Computed values

HSE06@PBE run on PCl₃ (phosphorus(III) chloride) in P6₃, #173 finished: calculated smallest direct gap = 5.205 eV
DFT-PBE run on Hg1 Mg1 S2 in R3m, #160 finished: calculated smallest direct gap = 0.756 eV
DFT-PBE run on ZrGeSi4N8 in R3m, -1% biaxial strain in the (11-20) plane finished: calculated smallest direct gap = 1.365 eV
HSE06@PBE run on Cd1 S2 Zn1 in R3m, #160, -1% biaxial strain in the (0001) plane finished: calculated smallest direct gap = 2.232 eV
mBJ run on C3 Si1 in R3m, #160 finished: calculated smallest direct gap = 3.966 eV
HSE06@PBE run on w-boron nitride in P6₃mc, #186, -0.75% biaxial strain in the (0001) plane finished: calculated smallest direct gap = 9.994 eV [experiment: BN (hexagonal (h-BN), P63/mmc): smallest direct gap = 6.4 eV (film, 300 K, photocurrent spectroscopy)]
DFT-PBE run on Bi2S3, sheet finished: calculated smallest direct gap = 1.490 eV
DFT-PBEsol run on Mg3Al2N4 in C2/c, +3% biaxial strain in the (100) plane finished: calculated smallest direct gap = 2.350 eV
GW (G0W0@PBE) run on In1 N2 Sc1 in Pmn2₁, #31 finished: calculated smallest direct gap = 2.344 eV
rev-vdW-DF2 run on Ge2 S1 Se3 Sn2 in Pm, #6, at 1 GPa finished: calculated smallest direct gap = 0.778 eV
DFT-PBE run on HfSi5C6 in P3m1 finished: calculated smallest direct gap = 1.188 eV
r²SCAN+D3(BJ)-ATM run on K2Sb2Al2O7 in P-3m1, +1.2% shear strain between [1-100] and [0001] finished: calculated smallest direct gap = 4.020 eV
HSE03 run on Mg3 O4 Zn1 in R3̄m, #166 finished: calculated smallest direct gap = 4.959 eV
GW (G0W0@PBE) run on ZrTiO4 in P-4m2, at 6 GPa finished: calculated smallest direct gap = 3.985 eV [experiment: ZrTiO4 (alloy, Pbcn) at ambient pressure: band gap = 3.65 eV (diffuse reflectance at room temperature)]
PBEsol0 run on Ge1 Ti1 in F4̄3m, #216 finished: calculated smallest direct gap = 1.245 eV
DFT-PBE run on Ag1 Cl2 Na1 in P4/mmm, #123 finished: calculated smallest direct gap = 3.231 eV
DFT-PBE run on Mg1 O3 Zn2 in Cmc2₁, #36, +0.8% uniaxial strain along [010] finished: calculated smallest direct gap = 1.340 eV [experiment: Mg1 O3 Zn2 (alloy, P63mc): band gap = 3.99 eV (film, optical transmission)]
HSE06@PBE run on K₂S (dipotassium monosulfide) in Pnma, #62, on the lattice of Rb2S finished: calculated smallest direct gap = 2.989 eV
HSE06@PBE run on Ge2 O8 Sn1 Zr1 in Pmm2, #25 finished: calculated smallest direct gap = 2.268 eV
HSE06@PBE run on Ta2O5 in C2/m finished: calculated smallest direct gap = 5.137 eV [experiment: Ta2O5 (Amm2): band gap = 4.0 eV (powder, diffuse reflectance)]
DFT (LDA) run on SiSn in R-3m finished: calculated smallest direct gap = 0.475 eV
HSE06@PBE run on CdPbO2 in P4mm, at 4.5 GPa finished: calculated smallest direct gap = 2.494 eV
HSE06@PBE run on Al1 Ga2 Lu1 O6 in Cm, #8, -1.5% biaxial strain in the (001) plane finished: calculated smallest direct gap = 5.038 eV
mBJ run on O6 Sn1 Sr2 Zr1 in P4/mmm, #123 finished: calculated smallest direct gap = 4.536 eV